According to PET-OMAD-S (machine-learned potential), CuAl3 (space group I4/mmm) has an isotropic shear modulus μ (Hill approximation) of 27.37 GPa, an E<sub>VRH</sub> of 74.50 GPa, a C11 of 130.1 GPa, a C12 of 77.65 GPa, a C13 of 59.27 GPa and a C33 of 151.7 GPa.

According to DFT-PBEsol, rhombohedral NaInSe<sub>2</sub> (space group R-3m) (1 GPa) has an isotropic shear modulus μ (Hill approximation) of 27.11 GPa, an E<sub>VRH</sub> of 68.14 GPa, a C11 of 95.09 GPa, a C12 of 32.91 GPa and a C13 of 26.59 GPa.

At the PET-OMat-S (machine-learned potential) level, Nb2Mo3 (space group R-3m) shows an isotropic shear modulus μ (Hill approximation) of 77.28 GPa, an E<sub>VRH</sub> of 207.6 GPa, a C11 of 320.5 GPa, a C12 of 164.4 GPa, a C13 of 181.9 GPa and a C33 of 289.1 GPa.

At the DFT-PBEsol level, rhombohedral AlBN<sub>2</sub> (space group R3m) shows an isotropic shear modulus μ (Hill approximation) of 144.2 GPa, an E<sub>VRH</sub> of 364.1 GPa, a C11 of 448.5 GPa, a C12 of 174.8 GPa and a C13 of 96.36 GPa.

At the MACE-MPA-0 (machine-learned potential) level, CsCl-type CuSc shows an isotropic shear modulus μ (Hill approximation) of 42.25 GPa, an E<sub>VRH</sub> of 107.7 GPa, a C11 of 130.6 GPa, a C12 of 53.73 GPa, a C44 of 45.01 GPa and a Poisson's ratio (Hill) of 0.274.

According to PET-OMAD-S (machine-learned potential), cubic AlN (space group F-43m) has an isotropic shear modulus μ (Hill approximation) of 114.7 GPa, an E<sub>VRH</sub> of 287.5 GPa, a C11 of 282.9 GPa, a C12 of 149.6 GPa, a C44 of 165.0 GPa and a Poisson's ratio (Hill) of 0.253. In the lab, AlN (P63mc) shows a shear modulus of 128 GPa (isotropic average) and a Poisson's ratio of 0.24 (ceramic). In the lab, AlN (phase not stated) shows a Young's modulus of 320 GPa (298 K, sintered engineering ceramic, bending).

According to DFT-PBEsol, tetragonal GaBAs<sub>2</sub> (space group P-4m2) ((001) biaxial strain, ε = -1.2%) has an isotropic shear modulus μ (Hill approximation) of 68.20 GPa, an E<sub>VRH</sub> of 167.8 GPa, a C11 of 208.3 GPa, a C12 of 31.83 GPa and a C13 of 64.98 GPa.

According to DFT-PBEsol, rock-salt CsCl (space group Fm-3m) has an isotropic shear modulus μ (Hill approximation) of 6.71 GPa, an E<sub>VRH</sub> of 17.49 GPa, a C11 of 34.36 GPa, a C12 of 5.05 GPa and a C44 of 3.73 GPa. Experimentally, CsCl (cubic, Pm-3m) has a shear modulus of 10 GPa (293 K, polycrystal average from single-crystal data) and a Young's modulus of 25 GPa (polycrystal, 293 K).

According to GFN1-xTB (tight binding), tetragonal ordered InP<sub>0.75</sub>As<sub>0.25</sub> (space group I-42m) has an isotropic shear modulus μ (Hill approximation) of 22.67 GPa, an E<sub>VRH</sub> of 60.79 GPa, a C11 of 83.97 GPa, a C12 of 53.27 GPa, a C13 of 53.35 GPa and a C33 of 83.74 GPa.

At the PET-OMAD-S (machine-learned potential) level, BaCd2Sb2 (space group P-3m1) shows an isotropic shear modulus μ (Hill approximation) of 12.95 GPa, an E<sub>VRH</sub> of 35.04 GPa, a C11 of 72.18 GPa, a C12 of 26.30 GPa, a C13 of 27.00 GPa and a C33 of 55.67 GPa.

According to PET-OMAD-S (machine-learned potential), trigonal PdAuGaSb (space group P3m1) has an isotropic shear modulus μ (Hill approximation) of 23.47 GPa, an E<sub>VRH</sub> of 65.59 GPa, a C11 of 123.1 GPa, a C12 of 94.79 GPa, a C13 of 90.02 GPa and a C33 of 171.2 GPa.

According to PET-OMAD-S (machine-learned potential), diamond cubic Si (8 GPa) has an isotropic shear modulus μ (Hill approximation) of 50.53 GPa, an E<sub>VRH</sub> of 133.0 GPa, a C11 of 168.5 GPa, a C12 of 96.86 GPa, a C44 of 63.65 GPa and a Poisson's ratio (Hill) of 0.316. Experiment gives Si (Fd-3m) at ambient pressure a shear modulus of 68.1 GPa (isotropic-solid value), a Young's modulus of 165 GPa (bulk), a C12 of 64 GPa (single crystal, 300 K) and a Poisson's ratio of 0.28 (298 K). Experiment gives Si (cubic, Fd-3m) at ambient pressure a C11 of 165.7 GPa (single crystal) and a C44 of 79.5 GPa (single crystal, 298 K, picosecond acoustics).

According to DFT-PBEsol, zircon-type ScPO<sub>4</sub> has an isotropic shear modulus μ (Hill approximation) of 84.96 GPa, an E<sub>VRH</sub> of 217.9 GPa, a C11 of 291.5 GPa, a C12 of 44.29 GPa, a C13 of 120.2 GPa and a C33 of 403.1 GPa.

At the MACE-MPA-0 (machine-learned potential) level, tetragonal TiNbCN (space group P4/mmm) shows an isotropic shear modulus μ (Hill approximation) of 166.8 GPa, an E<sub>VRH</sub> of 422.9 GPa, a C11 of 535.6 GPa, a C12 of 253.8 GPa, a C13 of 160.4 GPa and a C33 of 520.0 GPa. In experiments on TiNbCN (alloy, Fm-3m), the Young's modulus is 460 GPa (sound velocity).

At the PET-OMAD-S (machine-learned potential) level, fcc Cu shows an isotropic shear modulus μ (Hill approximation) of 51.65 GPa, an E<sub>VRH</sub> of 139.2 GPa, a C11 of 185.3 GPa, a C12 of 135.5 GPa, a C44 of 83.77 GPa and a highest Gamma-point phonon wavenumber of the calculated cell of 250.6 cm⁻¹. In the lab, it shows a shear modulus of 45.5 GPa (polycrystal, 291 K, worked, oscillation method), a Young's modulus of 123 GPa (approximate value), a C11 of 168.3 GPa (fcc), a C12 of 121 GPa (fcc, single crystal) and a C44 of 75.6 GPa (single crystal, 293 K, adiabatic).

At the PET-OMAD-S (machine-learned potential) level, rhombohedral BaSr<sub>2</sub>Al<sub>3</sub>Si<sub>3</sub>H<sub>3</sub> (space group R3) shows an isotropic shear modulus μ (Hill approximation) of 38.31 GPa, an E<sub>VRH</sub> of 92.02 GPa, a highest Gamma-point phonon wavenumber of the calculated cell of 1184 cm⁻¹, an energy relative to the composition-weighted average of SrAlSiH and BaAlSiH in their P3m1 forms of 2.493 meV/atom, a Poisson's ratio (Hill) of 0.201 and a polycrystalline longitudinal sound velocity of 5.416 km/s.

According to DFT-PBEsol, elpasolite K<sub>2</sub>NaScF<sub>6</sub> has an isotropic shear modulus μ (Hill approximation) of 25.03 GPa, an E<sub>VRH</sub> of 63.13 GPa, a C11 of 92.43 GPa, a C12 of 19.84 GPa and a C44 of 19.44 GPa.

At the PET-OMat-S (machine-learned potential) level, orthorhombic TiTaAl<sub>2</sub> (space group Pmmm) shows an isotropic shear modulus μ (Hill approximation) of 63.11 GPa, an E<sub>VRH</sub> of 162.9 GPa, a Poisson's ratio (Hill) of 0.290, a polycrystalline longitudinal sound velocity of 5.477 km/s, a polycrystalline shear wave velocity of 2.977 km/s and a Debye temperature Θ<sub>D</sub> from the average sound velocity of 388.5 K.

According to PET-MAD-S 1.6 (machine-learned potential), ScAlGaN3 (space group P3m1) has an isotropic shear modulus μ (Hill approximation) of 149.2 GPa, an E<sub>VRH</sub> of 369.8 GPa, a C11 of 484.6 GPa, a C12 of 140.8 GPa, a C13 of 85.32 GPa and a C33 of 534.6 GPa.

According to PET-OMAD-S (machine-learned potential), cubic Sc<sub>3</sub>BTl (space group Pm-3m) has an isotropic shear modulus μ (Hill approximation) of 49.04 GPa, an E<sub>VRH</sub> of 120.6 GPa, a C11 of 160.3 GPa, a C12 of 31.17 GPa, a C44 of 40.74 GPa and a Poisson's ratio (Hill) of 0.229.

At the PET-OMAD-S (machine-learned potential) level, ScInAlN3 (space group P3m1) shows an isotropic shear modulus μ (Hill approximation) of 119.5 GPa, an E<sub>VRH</sub> of 301.3 GPa, a C11 of 388.1 GPa, a C12 of 135.9 GPa, a C13 of 101.8 GPa and a C33 of 429.8 GPa.

According to PET-OMAD-S (machine-learned potential), B1 LaAs has an isotropic shear modulus μ (Hill approximation) of 17.24 GPa, an E<sub>VRH</sub> of 48.19 GPa, a C11 of 160.6 GPa, a C12 of 37.47 GPa, a C44 of 4.50 GPa and a highest Gamma-point phonon wavenumber of the calculated cell of 122.5 cm⁻¹.

At the PBE+D3(BJ) level, rocksalt KCl (space group Fm-3m) shows an isotropic shear modulus μ (Hill approximation) of 10.10 GPa, an E<sub>VRH</sub> of 25.66 GPa, a C11 of 45.68 GPa, a C12 of 5.06 GPa and a C44 of 6.07 GPa. Experiment gives it a shear modulus of 10 GPa (cubic, polycrystal, 293 K), a Young's modulus of 24 GPa (single crystal, 298 K, forged), a C11 of 40.5 GPa (sylvite, single crystal, 298 K), a C12 of 7.11 GPa (NaCl type, single crystal, 298 K, adiabatic) and a C44 of 6.27 GPa (sylvite, single crystal, 298 K).

According to DFT-PBE, rocksalt LiH has an isotropic shear modulus μ (Hill approximation) of 43.15 GPa, an E<sub>VRH</sub> of 92.83 GPa, a C11 of 84.14 GPa, a C12 of 12.62 GPa, a C44 of 48.92 GPa and a highest Gamma-point phonon wavenumber of the calculated cell of 1036 cm⁻¹. Measurements on it find a shear modulus of 35.6 GPa (powder, ultrasonic pulse-echo), a Young's modulus of 78.1 GPa (polycrystal, 298 K, 6Li isotope, ultrasound), a C11 of 67.2 GPa (298 K, adiabatic, 7Li isotope), a C12 of 15.4 GPa (single crystal, 298 K, 7Li isotope, adiabatic) and a C44 of 42.4 GPa (single crystal, ultrasonic sound velocity).